Computed values

Q: What does rev-vdW-DF2 give for orthorhombic TlLuHgSe3 in Cmcm?
A: The ΔE_f is -0.89 eV/atom.

Q: What does DFT (r2SCAN) give for a (101) slab of tetragonal YPd2Ge2 in I4/mmm?
A: The surface energy σ is 1.34 J/m2.

Task: estimate the DFT (PBE) result for hexagonal Ni3Be4B3 in P6_3mc.
Answer: cell volume per atom 7.9 Å^3/atom

Q: What does DFT (r2SCAN) give for tetragonal VFe in P4mm?
A: The ΔE_f is -0.09 eV/atom.

Task: estimate the DFT (r2SCAN) result for cubic ordered Hg0.8Cd0.2 in P2_13.
Answer: theoretical density 11.69 g/cm3, energy relative to competing phases 33 meV/atom, cohesive energy E_c 0.56 eV/atom and DOS at the Fermi level 0.129 per eV per atom

Q: What does the learned potential PET-OMATPES, at its own relaxed structure and not DFT's give for rhombohedral Gd8Ru4I3 in R-3m?
A: The MLIP-optimized volume is 30.02 Å^3/atom, the formation energy of the structure optimised solely with a machine-learnt potential is -0.561 eV/atom and the MLIP hull distance at the MLIP-optimized geometry is 127 meV/atom.

Task: estimate the r2SCAN+rVV10 result for tetragonal Fr2GeTe5 in I4/mcm (no spin).
Answer: bulk modulus B_0 18 GPa

Task: estimate the PBEsol+DMFT at 600 K with a fixed double counting result for cubic HfCo5 in F-43m (double counting: fixed, kelvin: 600).
Answer: spectral weight on magnetic ions normalised to the total at the poorer edge of the DMFT energy gap, assigned 0 if there is no gap or a broad band sets it 0.0 %

Task: estimate the DFT (PBE) result for orthorhombic Rh3Te2 in Cmcm.
Answer: calculated energy gap 0.00 eV

Q: What does DFT (r2SCAN) give for SrCuSF in Cmcm?
A: The ΔE_f is -2.22 eV/atom.

Q: What does DFT (r2SCAN) give for TmHf5NiTe2 in Amm2 (remark: 4f levels left out)?
A: The calculated energy gap is 0.00 eV.

Task: estimate the DFT (r2SCAN) result for rhombohedral Li7N2Br in R-3m.
Answer: ε_∞ (r2SCAN) 4.38

Q: What does r2SCAN+U give for triclinic MnTcO3 in P-1?
A: The theoretical density is 5.94 g/cm3 and the energy relative to competing phases is 21 meV/atom.

Q: What does a test of r2SCAN's magnetic order (no splitting calculated) give for LiNiPdF6 in P42nm?
A: The mean altermagnetic spin-splitting energy calculated with the HSE06 hybrid functional is 0.000 eV.

Task: estimate the DFT (r2SCAN) result for cubic Mn8Co3Pt5 in Pm-3m.
Answer: net magnetization 2.32 μ_B/atom

Q: What does r2SCAN+rVV10 give for hexagonal RbKTe in P6_3/mmc?
A: The net magnetization is 0.00 μ_B/atom.

Task: estimate the DFT (r2SCAN) result for hexagonal Rb2AlH3 in P6_3mc.
Answer: cell volume per atom 24.3 Å^3/atom

Task: estimate the DFT (r2SCAN) result for witherite (barium carbonate).
Answer: theoretical density 4.29 g/cm3, energy relative to competing phases -391 meV/atom and cohesive energy E_c 6.09 eV/atom
In experiments on it, the density is 4.29 g/cm³ (witherite, specific gravity).

Q: What does r2SCAN+U give for monoclinic MnP2O7 in C2?
A: The cell volume per atom is 10.6 Å^3/atom.

Task: estimate the DFT (r2SCAN) result for rhombohedral Tl2GeTeO6 in R3.
Answer: theoretical density 6.67 g/cm3 and cohesive energy E_c 4.03 eV/atom

Q: What does DFT (r2SCAN) give for a (211) slab of cubic Zr3Pd4Cd in Im-3m?
A: The surface energy σ is 1.46 J/m2.

Task: estimate the DFT (PBE) result for cubic sodium thallide in Fd-3m.
Answer: ΔE_f -0.12 eV/atom
When it is measured, the formation enthalpy is -37.65 kJ/mol (quoted from Kubaschewski).

Task: estimate the r2SCAN+rVV10 result for rhombohedral Li2TcI6 in R-3.
Answer: transport spin polarization for the optimal current direction 0.0 %, maximal altermagnetic spin-splitting energy 0.00 eV and average AM spin splitting 0.000 eV

Q: What does DFT (r2SCAN) give for CsCrCl2F in P3121?
A: The net magnetization is 0.80 μ_B/atom.